Within r2SCAN+rVV10, melilite-type Ba₂Ge₂MgO₇ is found to have an atomic volume of 16 A^3/atom.

When NNaSn (P63mc) is measured, the volume is 17.44 Å³/atom (220 K, diffraction). Within r2SCAN+rVV10, NNaSn (space group No. 186) is found to have an atomic volume of 17 A^3/atom.

Co₈Rh₁₅S₃₂V (space group No. 166) was studied in r2SCAN, where its atomic volume equals 17 A^3/atom.

Within r2SCAN, Sr2FeAlO6 (space group P4/mmm) is found to have an atomic volume of 11 A^3/atom.

Al₂InN₃ (space group No. 36) was studied in HSE06+D3, where its atomic volume equals 12 A^3/atom.

In experiments on PrP (Fm-3m), the volume is 25.41 Å³/atom (diffraction). PrP (space group Fm-3m) was studied in r2SCAN+rVV10, where its atomic volume equals 26 A^3/atom.

BCaO₄Y (space group No. 62) was studied in r2SCAN, where its atomic volume equals 13 A^3/atom.

Ba₇MgO₁₆Sr₈ (space group No. 12) (nonmagnetic calculation) was studied in r2SCAN0, where its atomic volume equals 18 A^3/atom.

Within r2SCAN+U, Cu₁₆O₃₂RhY₇ (space group No. 5) is found to have an atomic volume of 11 A^3/atom.

Experiment gives Co2Zr (Fd-3m) a volume of 13.89 Å³/atom (diffraction). Within r2SCAN, C15 Co₂Zr is found to have an atomic volume of 14 A^3/atom.

When TbB3O6 (C2/c) is measured, the volume is 9.72 Å³/atom (293 K, diffraction). TbB3O6 (space group Pbcn) was studied in r2SCAN, where its atomic volume equals 10 A^3/atom.

Within r2SCAN, Mo₃N₄Ta₃ (space group No. 99) is found to have an atomic volume of 12 A^3/atom.

Experiment gives USi3 (Pm-3m) a volume of 16.36 Å³/atom (diffraction). Within r2SCAN, USi3 (space group Pm-3m) is found to have an atomic volume of 16 A^3/atom.

Within r2SCAN+rVV10, chalcopyrite CdSiAs2 (space group I-42d) is found to have an atomic volume of 24 A^3/atom.

Cd31WSe32 (space group Pm-3m) was studied in r2SCAN, where its atomic volume equals 23 A^3/atom.

Within r2SCAN, Rh2Zn3Sn2 (space group P63/mmc) is found to have an atomic volume of 17 A^3/atom.